At the DFT (PBEsol) level, SrPdMnGe2 [I-4m2] shows an atomic volume of 19 Å3/atom.
At the HSE06+D3 level, Cl2N3S2V [#2] shows an atomic volume of 19 Å3/atom.
According to PET-OMAD-S (machine-learned potential), AgCuSSe2Si [#4] has an atomic volume of 21 Å3/atom.
According to DFT (PBEsol), Ca2GeO4 [#70] has an atomic volume of 14 Å3/atom. Measurements on Ca2GeO4 (Pnma) find a volume of 14.46 Å³/atom (295 K, diffraction).
According to DFT (LDA), Y6Pd4MgGa [I4/mmm] has an atomic volume of 21 Å3/atom.
At the PET-OMat-S (machine-learned potential) level, GaS8V4 [#216] shows an atomic volume of 18 Å3/atom. When GaS8V4 (F-43m) is measured, the volume is 17.34 Å³/atom (diffraction).
At the SevenNet-0 (machine-learned potential) level, Ba3Ge2O9Si [#166] shows an atomic volume of 13 Å3/atom.
According to DFT (PBEsol), HfRuFeGa [F-43m] has an atomic volume of 14 Å3/atom.
According to PET-MAD-S 1.6+D3(BJ) (machine-learned potential), O8W2Zr [#12] (remark: doubtful: it relaxed to a cell whose proportions differ from the given one's by over 8%) has an atomic volume of 15 Å3/atom. As measured, O8W2Zr (P213) has a volume of 17.44 Å³/atom (diffraction).
According to DFT (r2SCAN), Mo3Nb [#71] has an atomic volume of 16 Å3/atom.
According to DFT (r2SCAN), ordered Zr1.5Ti2.5CoAg3 [#107] has an atomic volume of 17 Å3/atom.
According to DFT (PBEsol), ordered Mg0.25Hg0.25Zn0.5Te0.5Se0.5 [#5] has an atomic volume of 28 Å3/atom.
At the HSE06+D3 level, Ga4TeSe2S [P2/m] shows an atomic volume of 26 Å3/atom.
According to hybrid DFT (HSE06), Pd2CuSn4 [C2/m] has an atomic volume of 21 Å3/atom.
At the vdW-DF3-opt1 level, AsBeCs4P [#160] shows an atomic volume of 40 Å3/atom.
At the rVV10 level, plumboselite (Pb3SeO5) [Cmc21] shows an atomic volume of 19 Å3/atom. As measured, it has a volume of 18.11 Å³/atom (diffraction).
At the DFT (PBEsol) level, wurtzstannite Cu2GeS4Zn shows an atomic volume of 18 Å3/atom.
At the r²SCAN+D3(BJ) level, Pd5SnSe2 [I4/mmm] shows an atomic volume of 18 Å3/atom.
According to SevenNet-l3i5 (machine-learned potential), Ag3Pd4 [#71] has an atomic volume of 16 Å3/atom.
According to hybrid DFT (HSE06), Ag2HgS3SiTe [#8] has an atomic volume of 25 Å3/atom.
At the DFT (r2SCAN) level, Rh5Sn [#65] shows an atomic volume of 15 Å3/atom.
According to rVV10, STa2 [#129] has an atomic volume of 18 Å3/atom. Experimentally, STa2 (Pbcm) has a volume of 17.35 Å³/atom (diffraction).
At the DFT (r2SCAN) level, CoFeNb10 [#139] shows an atomic volume of 17 Å3/atom.
According to DFT (PBEsol), La6O2Sn3 [#139] has an atomic volume of 28 Å3/atom.